Simulation summary

HSE06+D3 predicts that orthorhombic CHN has a unit cell dimension c of 4.241 Å, a theoretical density of 1.093 g/cm3 and an avg. NN distance r_NN of 1.106 Å. DFT (r2SCAN) gives ZnCd₅S₃Se₃ (P3m1) (-1.5% biaxial strain parallel to (101̄0)) a unit cell dimension c of 20.39 Å, a theoretical density of 5.151 g/cm3, an avg. NN distance r_NN of 2.523 Å, a shortest bond length from Zn to its first coordination sphere of 2.436 Å, a longest Zn bond length in the first coordination shell of 2.530 Å and an out-of-plane strain normal to (101̄0) of 1.750 %. r²SCAN+D3(BJ) predicts that C₁₄H₈N₂ (P2₁) (at 3 gigapascals) (remark: doubtful: this method may have relaxed the cell to another structure than the given one) has a unit cell dimension c of 10.78 Å and a theoretical density of 1.615 g/cm3. Experimentally, C14H8N2 (P21) has a = 3.78, b = 11.368, c = 12.089 Å (single crystal, 173 K, single-crystal diffraction, on the paper's own axes). DFT (r2SCAN) predicts that Mo₈NbTa (P4/m) (+1% biaxial strain parallel to (100)) has a unit cell dimension c of 3.206 Å, a theoretical density of 10.63 g/cm3, an avg. NN distance r_NN of 2.733 Å, a shortest bond length from Ta to its first coordination sphere of 2.768 Å, a longest Ta bond length in the first coordination shell of 2.800 Å and an out-of-plane strain normal to (100) of -0.977 %. hybrid DFT (HSE06) gives ReCs₃O₄ (I4̄2m) (remark: doubtful: two programs disagree under PBEsol) a unit cell dimension c of 8.607 Å. DFT (r2SCAN) predicts that CuPt₁₂Re₃ (P4/mmm) has a unit cell dimension c of 15.65 Å, a theoretical density of 20.64 g/cm3 and an avg. NN distance r_NN of 2.736 Å. hybrid DFT (HSE06) gives chalcopyrite silver aluminum disulfide (I4̄2d) (+1% biaxial strain parallel to (100)) a unit cell dimension c of 10.48 Å, a theoretical density of 3.842 g/cm3, an avg. NN distance r_NN of 2.342 Å, a shortest bond length from S to its first coordination sphere of 2.261 Å, a longest S bond length in the first coordination shell of 2.583 Å and an out-of-plane strain normal to (100) of -1.293 %. As measured, unstrained AgAlS2 (chalcopyrite, I-42d) has a = 5.707, c = 10.28 Å (298 K) and a density of 3.94 g/cm³. r²SCAN+D3(BJ) predicts that ZrMo₂O₈ (zirconium(IV) molybdate) (P3̄m1) (remark: doubtful) has a unit cell dimension c of 5.696 Å. r²SCAN+rVV10 predicts that CO2 (P42/mnm) (at 2 GPa) has a unit cell dimension c of 4.506 Å, a theoretical density of 2.040 g/cm3, an avg. NN distance r_NN of 1.159 Å, a shortest bond length from C to its first coordination sphere of 1.159 Å and a longest C bond length in the first coordination shell of 1.159 Å. Experiment gives CO2 (solid, Pa-3) at ambient pressure a density of 1.56 g/cm³ (solid). hybrid DFT (HSE06) gives stannite HgCu₂GeS₄ (+2% biaxial strain parallel to (100)) a unit cell dimension c of 10.81 Å, a theoretical density of 5.356 g/cm3, an avg. NN distance r_NN of 2.312 Å, a shortest bond length from Hg to its first coordination sphere of 2.568 Å, a longest Hg bond length in the first coordination shell of 2.568 Å and an out-of-plane strain normal to (100) of -2.421 %. Experimentally, unstrained HgCu2GeS4 (low-temperature tetragonal, I-42m) has a density of 5.5339 g/cm³ (calculated from X-ray cell). Experimentally, unstrained HgCu2GeS4 (stannite, I-42m) has a = 5.487, c = 10.543 Å (300 K). hybrid DFT (HSE06) predicts that chalcopyrite ZnGeAs2 (I-42d) (+0.8% uniaxial strain along [100]) has a unit cell dimension c of 11.18 Å, a theoretical density of 5.244 g/cm3, an avg. NN distance r_NN of 2.448 Å, a shortest bond length from As to its first coordination sphere of 2.440 Å, a longest As bond length in the first coordination shell of 2.470 Å and a mean transverse strain ε_trans of -0.244 %. When unstrained ZnGeAs2 (chalcopyrite, I-42d) is measured, a = 5.67, c = 11.14 Å and the density is 5.32 g/cm³. DFT (r2SCAN) gives Al₂CuPt₂CoTa₂ (P4̄m2) (remark: doubtful) a unit cell dimension c of 6.036 Å.